{"formula": "wurtzite CdSe", "sg": "P63mc", "xc": "BLYP", "low-frequency dielectric constant": 13.3, "measured": "static permittivity 10 (300 K)"}
{"formula": "GaMnFe2", "sg": "Fm-3m", "xc": "rev-vdW-DF2", "spin magnetic moment μ_S on the iron atom [μB]": 0.02, "spin magnetic moment μ_S on the manganese atom [μB]": 2.26}
{"formula": "KSb5S8", "sg": "Pc", "xc": "r²SCAN", "E_f [eV/atom]": -0.48}
{"formula": "Sn2ZnK2Se6", "sg": "P4/ncc", "case": "structure relaxed with r2SCAN+rVV10", "xc": "CAM-B3LYP", "calculated direct band gap [eV]": 5.19}
{"formula": "orthorhombic yttrium orthoferrite", "sg": "Pnma", "xc": "rVV10", "E_f [eV/atom]": -2.63}
{"formula": "EuKSiS4", "sg": "P21", "xc": "optB86b-vdW", "mean atomic volume [Å³/atom]": 24.7, "measured": "volume 24.64 Å³/atom (170 K, diffraction)"}
{"formula": "layered lithium cobalt oxide", "sg": "R-3m", "xc": "r2SCAN+rVV10", "mean atomic volume [Å³/atom]": 7.9, "measured": "volume 8.06 Å³/atom (diffraction)"}
{"formula": "EuZnGeS4", "sg": "Fddd", "xc": "PBE+D3", "mean atomic volume [Å³/atom]": 21.9, "measured": "volume 23.04 Å³/atom (296 K, diffraction)"}
{"formula": "CaF2", "sg": "Fm-3m", "xc": "optB86b-vdW", "E_f [eV/atom]": -4.11, "measured": "formation enthalpy -1214 kJ/mol (fluorite, 298 K)"}
{"formula": "spinel cadmium chromium sulfide", "case": "based on the r2SCAN crystal structure", "xc": "B3LYP", "calculated energy band gap [eV]": 2.25, "measured": "optical gap 1.6 eV (spinel, 300 K, approximate)"}
{"formula": "Sn4As3", "sg": "R-3m", "xc": "BLYP", "remark": "the same as without the splitting, since it is a metal in BLYP", "highest Γ-point phonon frequency including LO-TO splitting [cm⁻¹]": 158}
{"formula": "TlCl (thallium chloride)", "sg": "Pm-3m", "xc": "vdW-DF-cx", "single-crystal elastic constant C33 [GPa]": 47.7, "single-crystal elastic constant C44 [GPa]": 12.1, "single-crystal elastic constant C66 [GPa]": 12.1, "measured": "C44 7.6 GPa (single crystal)"}
{"formula": "CdTmCsTe3", "sg": "Cmcm", "case": "structure relaxed with r2SCAN+rVV10", "xc": "DD-r2SCANH", "remark": "4f levels left out", "calculated direct band gap [eV]": 2.74, "measured": "band gap 2.01 eV (orthorhombic)"}
{"formula": "CsDyZnTe3", "sg": "Cmcm", "case": "on the r2SCAN+rVV10 structure", "xc": "G0W0 and the Wannier-Mott model, for the lowest exciton, which may be dark or indirect", "remark": "with the binding by the Wannier–Mott model; 4f levels left out", "calculated E_g (optical) [eV]": 2.63, "measured": "band gap 2.12 eV (approximate value)"}
{"formula": "MnCuO2", "sg": "C2/m", "xc": "r²SCAN", "modulus of elasticity in shear (isotropic) [GPa]": 45.1, "E (polycrystalline average) [GPa]": 121, "ν_iso": 0.344, "single-crystal elastic constant C11 [GPa]": 129, "single-crystal elastic constant C12 [GPa]": 59.8, "single-crystal elastic constant C13 [GPa]": 91.0}
{"formula": "Hg2SO4 (mercurous sulfate)", "sg": "P2/c", "xc": "HSE", "calculated energy band gap [eV]": 3.39}
{"formula": "zircon dysprosium vanadate", "xc": "rev-vdW-DF2", "E_f [eV/atom]": -3.20}
{"formula": "KSbSe2", "sg": "P-1", "xc": "rev-vdW-DF2", "E_f [eV/atom]": -0.70}
{"formula": "zircon-type lutetium phosphate", "sg": "I41/amd", "xc": "PBE0", "calculated energy band gap [eV]": 8.74, "measured": "band gap 8.3 eV"}
{"formula": "green phase CuSm2BaO5", "xc": "r2SCAN+U", "remark": "4f levels left out", "calculated energy band gap [eV]": 2.06}
{"formula": "monoclinic hafnium oxide", "sg": "P21/c", "xc": "BEEF-vdW", "unit-cell parameter a [Å]": 5.165, "b-axis lattice constant [Å]": 5.215, "unit-cell parameter c [Å]": 5.358, "unit-cell angle β [degrees]": 99.46, "measured": "a = 5.116, b = 5.172, c = 5.295 Å (on the paper's own axes)"}
{"formula": "orthorhombic silicon diselenide", "xc": "r²SCAN", "E_f [eV/atom]": -0.52, "measured": "formation enthalpy -180 kJ/mol (298 K, thermochemical tables)"}
{"formula": "ZrSi2 (zirconium disilicide)", "sg": "Cmcm", "xc": "BEEF-vdW", "single-crystal elastic constant C33 [GPa]": 281, "single-crystal elastic constant C44 [GPa]": 108, "single-crystal elastic constant C66 [GPa]": 111}
{"formula": "Tl3AsSe3 (thallium arsenic selenide)", "sg": "R3m", "xc": "r2SCAN+rVV10", "atomization energy per atom [eV/atom]": 2.97}